Computed values

When a chlorine atom occupying a tellurium lattice site (Cl<sub>Te</sub>) in a sheet of BiSbSe<sub>2</sub>Te (1 in 7) is calculated with r2SCAN, the lattice parameter along the a axis is 4.208 Å, the separation of the outermost nuclei along the surface normal is 7.595 Å, the average distance from the dopant site to its 6 nearest neighbors is 3.324 Å and the relative change in area per atom is 0.973 %.
When a sulfur atom occupying an arsenic lattice site (S<sub>As</sub>) in CuPt-ordered Ga<sub>2</sub>AsSb (1 in 7) is calculated with PBEsol, the lattice parameter along the a axis is 4.194 Å, the c-axis lattice parameter is 20.30 Å, the average distance from the dopant site to its 4 nearest neighbors is 2.518 Å and the relative change in volume per atom is 0.480 %.
When BiSc<sub>2</sub>N<sub>3</sub> (space group Immm, #71) is calculated with PBE, the lattice parameter along the a axis is 3.306 Å, the lattice parameter b is 4.805 Å, the c-axis lattice parameter is 10.13 Å, the density is 7.032 g cm⁻³, the mean distance to the closest neighbouring atom is 2.257 Å and the minimum nearest-neighbour distance is 2.189 Å.
When an oxygen atom occupying a nitrogen lattice site (O<sub>N</sub>) (site 4 of 4) in GaAl<sub>2</sub>N<sub>3</sub> (space group P-3m1, #164) (1 in 24) is calculated with PBE, the lattice parameter along the a axis is 2.933 Å, the c-axis lattice parameter is 14.42 Å, the average distance from the dopant site to its 6 nearest neighbors is 2.161 Å and the relative change in volume per atom is 1.006 %.
We ran PBE+D3(BJ) on a cadmium atom occupying a gallium lattice site (Cd<sub>Ga</sub>) (next to 1 Ga and 3 S) in Ga<sub>2</sub>SeS (space group R3m, #160) (7.14% Cd) and found that its lattice parameter along the a axis is 3.722 Å, its c-axis lattice parameter is 22.98 Å, its average distance from the dopant site to its 4 nearest neighbors is 2.563 Å and its relative change in volume per atom is 0.218 %.
When Bi substituting for Te in PtTe2 (space group P-3m1) (1 in 18) is calculated with r2SCAN, the lattice parameter along the a axis is 4.054 Å, the c-axis lattice parameter is 5.530 Å, the average distance from the dopant site to its 3 nearest neighbors is 2.803 Å and the relative change in volume per atom is 0.696 %.
When alpha-Fe is calculated with PBE, the lattice parameter along the a axis is 2.839 Å, the density is 8.103 g cm⁻³, the mean distance to the closest neighbouring atom is 2.459 Å and the minimum nearest-neighbour distance is 2.459 Å. When it is measured, a = 2.867 Å (α, bcc) and the density is 7.87 g/cm³ (α, bcc, 298 K).
When Pb<sub>7</sub>S<sub>2</sub>Te<sub>5</sub> (space group C2/m, #12) is calculated with PBEsol, the lattice parameter along the a axis is 7.699 Å, the lattice parameter b is 4.445 Å and the c-axis lattice parameter is 25.50 Å.
We ran PBEsol on Si<sub>3</sub>GeSn<sub>2</sub> (space group Imm2, #44) and found that its lattice parameter along the a axis is 4.109 Å, its lattice parameter b is 4.125 Å and its c-axis lattice parameter is 17.59 Å.
We ran PBE on O substituting for N (next to 4 Al) in InGa3Al2N6 (space group P3m1) (1 in 18) and found that its lattice parameter along the a axis is 3.251 Å, its c-axis lattice parameter is 15.95 Å, its average distance from the dopant site to its 4 nearest neighbors is 2.023 Å and its relative change in volume per atom is 0.904 %.
When InAlAsSb (space group Pmm2, #25) is calculated with PBEsol, the lattice parameter along the a axis is 4.299 Å, the lattice parameter b is 4.342 Å and the c-axis lattice parameter is 6.106 Å.
We ran r2SCAN on Ge<sub>2</sub>SiN<sub>4</sub> (space group I-42d, #122) and found that its lattice parameter along the a axis is 6.728 Å and its c-axis lattice parameter is 6.610 Å.
We ran PBE on hexagonal Sc<sub>3</sub>In (space group P6<sub>3</sub>/mmc, #194) and found that its lattice parameter along the a axis is 6.440 Å and its c-axis lattice parameter is 5.198 Å. Measurements on it find a = 6.421 Å (Ni3Sn type).
When Ti<sub>2</sub>Pt<sub>2</sub>GeSi (space group P-4m2, #115) is calculated with r2SCAN, the lattice parameter along the a axis is 4.175 Å and the c-axis lattice parameter is 5.912 Å.
When TaNbO5 (space group P2/m) is calculated with PBEsol, the lattice parameter along the a axis is 6.194 Å, the lattice parameter b is 3.783 Å and the c-axis lattice parameter is 7.330 Å.
When GaIn<sub>2</sub>PAs<sub>2</sub> (space group I-4m2, #119) is calculated with PBE, the lattice parameter along the a axis is 4.216 Å, the c-axis lattice parameter is 17.94 Å, the density is 5.001 g cm⁻³, the mean distance to the closest neighbouring atom is 2.551 Å and the minimum nearest-neighbour distance is 2.520 Å.
When a zinc atom occupying an aluminum lattice site (Zn<sub>Al</sub>) (site 1 of 2) in ScGaAl<sub>2</sub>N<sub>4</sub> (space group P3m1, #156) (1 in 8) is calculated with PBEsol, the lattice parameter along the a axis is 3.235 Å, the c-axis lattice parameter is 10.30 Å, the average distance from the dopant site to its 4 nearest neighbors is 2.025 Å and the relative change in volume per atom is 0.607 %.
When a germanium atom occupying an antimony lattice site (Ge<sub>Sb</sub>) in Heusler MnNi<sub>2</sub>Sb (1 in 8) is calculated with PBEsol, the lattice parameter along the a axis is 5.938 Å, the average distance from the dopant site to its 8 nearest neighbors is 2.446 Å and the relative change in volume per atom is -1.534 %.
We ran PBE on Fe incorporated on the Mn sublattice in calcite-type manganese(II) carbonate (1-in-8 replacement) and found that its lattice parameter along the a axis is 4.796 Å, its c-axis lattice parameter is 15.71 Å, its average distance from the dopant site to its 6 nearest neighbors is 2.170 Å and its relative change in volume per atom is -0.744 %.
We ran PBE on LaPtGe (space group I4<sub>1</sub>md, #109) and found that its lattice parameter along the a axis is 4.303 Å, its c-axis lattice parameter is 15.11 Å, its density is 9.653 g cm⁻³, its mean distance to the closest neighbouring atom is 2.757 Å and its minimum nearest-neighbour distance is 2.497 Å. When it is measured, a = 4.266, c = 14.955 Å (powder XRD).
We ran PBE on a cobalt atom occupying a palladium lattice site (Co<sub>Pd</sub>) (next to 12 Pd) in PtPd<sub>2</sub> (space group P-3m1, #164) (1 in 16) and found that its lattice parameter along the a axis is 2.776 Å, its c-axis lattice parameter is 13.71 Å, its average distance from the dopant site to its 12 nearest neighbors is 2.752 Å and its relative change in volume per atom is -0.800 %.
When Li<sub>2</sub>PbMgP<sub>2</sub>O<sub>8</sub> (space group P-3, #147) is calculated with PBE, the lattice parameter along the a axis is 5.051 Å and the c-axis lattice parameter is 7.048 Å.
We ran LDA on In<sub>3</sub>Sb (space group Pm-3m, #221) and found that its lattice parameter along the a axis is 4.670 Å.
When KLiAgI<sub>3</sub> (space group Pmm2, #25) is calculated with PBEsol, the lattice parameter along the a axis is 4.379 Å, the lattice parameter b is 4.412 Å and the c-axis lattice parameter is 10.71 Å.